{"compound": "zircon-type ytterbium orthovanadate(100) surface", "system": "7.0 Å thick film", "method": "DFT (LDA)", "computed energy gap [eV]": 0.00, "observed": "bulk YbVO4 (I41/amd): band gap 3.79 eV (optical absorption)"}
{"compound": "Nb2WRh3Al6", "space_group": "Cmmm", "method": "hybrid DFT (HSE06)", "computed energy gap [eV]": 0.00}
{"compound": "CaYCu2Ge2(11-20) surface", "space_group": "P-3m1", "system": "4.2 Å thick film", "method": "HISS", "computed energy gap [eV]": 0.00}
{"compound": "yttrium nickel borocarbide (YNi2B2C)", "space_group": "I4/mmm", "method": "DFT (r2SCAN)", "computed energy gap [eV]": 0.00, "observed": "band gap 0 eV (a metal, no gap)"}
{"compound": "CdGaNO(110) surface", "space_group": "Pca21", "system": "8.9 Å thick film", "method": "HISS", "computed energy gap [eV]": 2.49}
{"compound": "Ni2CuGe4", "space_group": "R-3m", "method": "BEEF-vdW", "computed energy gap [eV]": 0.00}
{"compound": "ε1-copper germanide", "method": "WC", "computed energy gap [eV]": 0.00}
{"compound": "BaTeI", "space_group": "Immm", "method": "HSE12", "computed energy gap [eV]": 2.03}
{"compound": "Sn2TeS6", "space_group": "P-31m", "system": "sheet, N = 4 layers", "method": "HSE12s", "computed energy gap [eV]": 1.50}
{"compound": "RbVBr3", "system": "(10-10) film, about 13 Å thick, with Cs for the outermost Rb", "method": "hybrid DFT (HSE06)", "computed energy gap [eV]": 3.07}
{"compound": "MgZrN2", "space_group": "I41/amd", "method": "hybrid DFT (HSE06)", "computed energy gap [eV]": 1.61}
{"compound": "HfZrIrGa3", "space_group": "R3m", "method": "hybrid DFT (HSE06)", "computed energy gap [eV]": 0.00}